Simulation summary

HSE03 predicts that Mo₃N₂(10-11) (No. 167) (4.2 Å thick film) (remark: doubtful: it includes the strain energy of another functional's geometry) has an E_surf of 2.08 J/m^2.
HSE06 predicts that Sc₃InAl₄N₈ (No. 6) has a computed max. energy gap near E_F of 3.938 eV and a computed energy gap between occupied and unoccupied states of 3.938 eV.
r2SCAN gives ScTi₄Ir₅(110) (No. 123) (4.2 Å thick film) a mean nearest-neighbor separation of 2.587 Å, a film thickness (nucleus to nucleus) of 2.233 Å and a shortest nearest-neighbor distance of 2.488 Å.
HISS predicts that KGaPo₂(101) (No. 140) (8.2 Å thick film) has an electron affinity of 3.23 eV.
LDA predicts that VWRu₆ (No. 187) has a DOS near E_F (about ±0.4 eV) of 1.162 states/eV per atom.
vdW-DF2 predicts that substitutional N on the O site in K₂H₂MnOF₅ (No. 11) (1 out of 4) (remark: not the ground state; doubtful: it includes the strain energy of another functional's geometry) has an energy of substitution of 3.97 eV.
HSE06 gives substitutional Y on the Hf site in Hf₂Ge (No. 140) (1 out of 16) an energy of substitution of 0.75 eV.
r2SCAN+SOC predicts that the (11-20) surface of Ti2Nb2C3N (R-3m) (4.6 Å film) (remark: doubtful: it includes the strain energy of another functional's geometry) has an E_surf of 3.43 J/m^2.
HSE12s gives NbMoSi(001) (No. 62) (8.0 Å thick film) (remark: doubtful: it includes the strain energy of another functional's geometry) an E_surf of 2.71 J/m^2.
r2SCAN gives Cu₂Al (No. 63) a DOS near E_F (about ±0.2 eV) of 0.260 states/eV per atom.
HSE06 gives Ba₆RuOsN₆O (No. 146) a computed band gap E_g of 0.00 eV.
LDA predicts that substitutional Zn on the In site (site 3 of 4) in In₄AlP₄As (No. 44) (1 out of 12) (remark: doubtful: it includes the strain energy of another functional's geometry) has an energy of substitution of 0.70 eV.
LDA predicts that a neutral Si-on-Cu antisite in Cu2MnSiS4 (Pmn21) (32-atom cell) has a total magnetization of the cell of 19 Bohr magnetons and a largest on-site spin moment of 4.574 Bohr magnetons.
HSE06 predicts that MgLaZnIn2 (I-4m2) (remark: doubtful: it includes the strain energy of another functional's geometry) has a ΔH_f of -0.43 eV atom⁻¹.
r2SCAN+D4 gives SrCuO₆I(11-20) (No. 149) (5.1 Å thick film) (remark: doubtful: it includes the strain energy of another functional's geometry) an E_surf of 1.21 J/m^2.
PBEsol gives iron(III) tantalate (No. 12) a net magnetization of 0.83 μB/atom.
PBEsol gives Ta5NbC6 (P-3m1) a DOS near E_F (about ±0.4 eV) of 0.300 states/eV per atom.
HSE12s gives W₅Ag₂ (No. 12) a computed band gap E_g of 0.00 eV.
HSE06 gives zinc bromide (No. 122) an atomic volume of 32.4 A^3/atom. Experimentally, ZnBr2 (I41/acd) has a volume of 29.42 Å³/atom (diffraction).
r2SCAN predicts that IrNiO₄(110) (No. 109) (6.6 Å thick film) (remark: doubtful) has a WF of 6.68 eV.
HSE06+D3 gives CaFAt (No. 129) a computed minimum direct band gap of 4.157 eV.
r2SCAN gives NbPd₇ (No. 139) an atomic volume of 15.1 A^3/atom.
HSE06 gives substitutional Bi on the Sb site in Zn₂Si₂As₃Sb (No. 5) (1 out of 4) a computed max. energy gap near E_F of 1.330 eV and a computed energy gap between occupied and unoccupied states of 1.330 eV.
CAM-B3LYP predicts that CsKAgSb (No. 11) has a computed max. energy gap near E_F of 4.064 eV and a computed energy gap between occupied and unoccupied states of 4.064 eV.
GAM predicts that the (110) surface of Pb4SnTe5 (I4/mmm) (9.6 Å film) has a computed minimum direct band gap of 0.662 eV. Experiment gives Pb0.8Sn0.2Te (alloy, Fm-3m) a band gap of 0.21 eV (300 K, p-type, electrolyte contact, near-surface region, capacitance-voltage extrapolation).
LDA gives a (001) slab of RuNiSi (thickness t ≈ 10 Å (ordered-cell indices), Ir substitution at the outermost Ni sites) a DOS near E_F (about ±0.2 eV) of 0.918 states/eV per atom.
r2SCAN gives substitutional H on the O site in cubic nickel(II) oxide (1 out of 16) (remark: not the ground state) a unit-cell parameter a of 4.176 Å, an average nearest-neighbor distance at the 6-coordinate dopant site of 2.049 Å and a ΔV/V (per-atom volumes) of -0.877 %.
PET-MAD-S 1.6 (machine-learned potential) gives substitutional H on the N site in tantalum nitride (No. 189) (1 out of 18) an energy of substitution of 2.86 eV.
BEEF-vdW predicts that Mg₅La₆Ag(010) (No. 65) (16.5 Å thick film) has a WF of 3.31 eV.
HSE12s gives the (101) surface of RuAl8 (I4/mmm) (14.2 Å film) a WF of 4.25 eV.
r2SCAN+SOC gives neutral Ta on the Mo site (next to 4 Mo and 4 Ta) in Ta₂Mo₃ (No. 166) (calculated in a cell of 35 atoms) a DOS near E_F (about ±0.4 eV) of 0.503 states/eV per atom.
HISS gives Mg₂In₃(0001) (No. 166) (12.2 Å thick film) a WF of 4.25 eV.